U2SbN2 (I4/mmm): theory against experiment

### Volume
| source | value | notes |
|---|---|---|
| GGA-PBE | 18.47 Å³/atom | calculated |
| SOGGA | 17.32 Å³/atom | calculated |
| r²SCAN | 18.82 Å³/atom | calculated |
| PET-OMat-S (machine-learned potential) | 18.5 Å³/atom | calculated |
| GGA-PBEsol | 17.64 Å³/atom | calculated |
| SevenNet-l3i5 (machine-learned potential) | 18.53 Å³/atom | calculated |
| rVV10 | 19.08 Å³/atom | calculated |
| LDA | 17.27 Å³/atom | calculated |
| PBEsol+D3(BJ)-ATM | 17.1 Å³/atom | calculated |
| r2SCAN+rVV10 | 18.53 Å³/atom | calculated |
| lab | 18.70 Å³/atom | diffraction |
| lab | 18.67 Å³/atom | diffraction |

### Lattice constant c
| source | value | notes |
|---|---|---|
| GGA-PBEsol | 12.1 Å | calculated |
| lab | 12.337 Å | (Na,Bi)2O2Cl type |
| lab | 12.319 Å | diffraction |

### Density
| source | value | notes |
|---|---|---|
| r2SCAN+rVV10 | 11.21 g/cm³ | calculated |
| r²SCAN | 11.04 g/cm³ | calculated |
| GGA-PBE | 11.25 g/cm³ | calculated |
| GGA-PBEsol | 11.78 g/cm³ | calculated |
| lab | 11.116 g/cm³ | (Na0.25Bi0.75)2O2Cl type, X-ray density |

### Lattice constant a
| source | value | notes |
|---|---|---|
| GGA-PBEsol | 3.818 Å | calculated |
| lab | 3.894 Å | diffraction |
| lab | 3.893 Å | diffraction |